Q: What does DFT-r2SCAN give for Ti3NiRh2 (space group P4/mmm, no. 123)?
A: The volume is 14.3 Å³/atom.

Task: estimate the SevenNet-l3i5 (machine-learned potential) result for TiNi3Pt (space group Cm, no. 8).
Answer: volume 12.6 Å³/atom

Q: What does DFT-r2SCAN give for NaLaIn2Cl6 (space group R3, no. 146)?
A: The hole mass (harmonic mean over directions) is 3.401 m_e.

Task: estimate the DFT (LDA) result for ordered Hf0.75Zr0.25O2 (space group C2/m, no. 12).
Answer: calculated smallest direct gap 3.763 eV

Q: What does PBEsol+DMFT give for SrIrRhSe6 (space group P312, no. 149)?
A: The largest lasting moment of a d shell in the paramagnet is 0.052 μB, the largest instantaneous moment of a d shell is 1.220 μB and the mass enhancement of the quasiparticles is 1.021.

Task: estimate the PET-OMat-S (machine-learned potential) result for Ba2AuCuAl6 (space group R-3m, no. 166).
Answer: bulk modulus 55 GPa

Q: What does HSE06+D3(BJ) give for hafnium(IV) telluride (space group P6_3mc, no. 186) (at 3 GPa)?
A: The density of states within about 0.2 eV of the Fermi level is 0.246 states/eV per atom.

Q: What does DFT-HSE06 give for CaAg2S2 (space group P-3m1, no. 164) (on the lattice of SrAg2S2)?
A: The calculated smallest direct gap is 1.843 eV.

Q: What does DFT-r2SCAN give for NaMoIn2F6 (space group Fm-3m, no. 225) (remark: doubtful)?
A: The hole mass (harmonic mean over directions) is 7.941 m_e.

Q: What does DFT-HSE06 give for Sr3Ca3GeS8 (space group R-3m, no. 166)?
A: The calculated smallest direct gap is 1.548 eV.

Q: What does DFT (LDA) give for WRu2Ga (space group Fm-3m, no. 225)?
A: The volume is 13.8 Å³/atom.

Task: estimate the DFT-HSE06 result for Cr4N (space group Cmmm, no. 65).
Answer: density of states within about 0.2 eV of the Fermi level 0.766 states/eV per atom

Q: What does PBEsol+DMFT give for Hf2TiSiC4 (space group P3m1, no. 156)?
A: The largest lasting moment of a d shell in the paramagnet is 0.011 μB and the largest instantaneous moment of a d shell is 1.461 μB.

Task: estimate the DFT-PBEsol result for Cd2AlBiO6 (space group R3, no. 146).
Answer: bulk modulus 151 GPa

Task: estimate the optB88-vdW result for alpha-plumbous oxide (space group P4/nmm, no. 129) (+3% biaxial strain in the (110) plane, other dimensions held).
Answer: energy relative to the unstrained cell 8.211 meV/atom and mean in-plane stress, positive in tension 2.247 GPa

Task: estimate the HSE12s result for Hf10PbSi (space group C2/m, no. 12) (on the lattice of Ti10PbSi).
Answer: calculated band gap 0.00 eV

Q: What does SevenNet-0 (machine-learned potential) give for MnP-type PtGe (space group Pnma) (+1.5% biaxial strain in the (100) plane)?
A: The volume is 17.0 Å³/atom.
In the lab, unstrained PtGe (Pnma) shows a volume of 16.14 Å³/atom (diffraction).

Q: What does DFT-HSE06 give for TiRu2MoN4 (space group P3m1, no. 156)?
A: The calculated band gap is 0.00 eV.

Q: What does B3LYP give for BaLa2ZnSe5 (space group I4/mcm)?
A: The calculated band gap is 2.21 eV.

Q: What does PET-OMAD-S (machine-learned potential) give for Cs2RbTlCl4 (space group I4/mmm, no. 139) (remark: without LO-TO splitting)?
A: The highest zone-center phonon is 136 cm-1.

Task: estimate the DFT-PBEsol result for K2I3Cl (space group P-1).
Answer: mean electronic relative permittivity 4.233 and long-wavelength refractive index (mean over directions) 2.058

Q: What does DFT-r2SCAN give for Rb2Sc2F4Br3Cl (space group I4mm) (-1.5% biaxial strain in the (001) plane)?
A: The calculated band gap is 4.01 eV.

Task: estimate the DD-r2SCANH+SOC result for Ba2Ga2TaNbO10 (space group P-1) (+1.2% biaxial strain in the (001) plane).
Answer: calculated band gap 5.64 eV

Q: What does optB88-vdW give for Cs2LiRhCl6 (space group P-3m1, no. 164) (remark: without LO-TO splitting)?
A: The highest zone-center phonon is 350 cm-1.

Q: What does DFT-r2SCAN give for MgBe2ZnS4 (space group P-42m, no. 111)?
A: The electron effective mass is 0.50 m_e.

Task: estimate the vdW-DF result for NaAuS2 (space group C2/m, no. 12).
Answer: formation energy -0.59 eV/atom

Q: What does DFT-PBEsol give for Ga3PAsSb (space group Cm, no. 8) (on the lattice of In3PAsSb)?
A: The lowest optical phonon at the zone centre (negative if imaginary) is 50.22 cm⁻¹.

Q: What does PET-OMat-S+D3(BJ) (machine-learned potential) give for CsGaGeSeS3 (space group P1, no. 1)?
A: The lowest optical phonon at the zone centre (negative if imaginary) is 39.21 cm⁻¹.

Task: estimate the DFT-HSE06 result for WTi5 (space group R32, no. 155) (on the lattice of WAl5) (remark: without LO-TO splitting).
Answer: highest zone-center phonon 353 cm-1

Q: What does DFT-PBEsol give for Na3BiSe4 (space group I-42m, no. 121) (remark: doubtful)?
A: The static dielectric constant is 8.6.

Task: estimate the DFT-r2SCAN result for WMoTaC3 (space group P-6) (on the lattice of WMoCrC3).
Answer: lowest optical phonon at the zone centre (negative if imaginary) 183.3 cm⁻¹

Task: estimate the DFT-HSE06 result for elpasolite NaK2AlF6.
Answer: calculated smallest direct gap 9.281 eV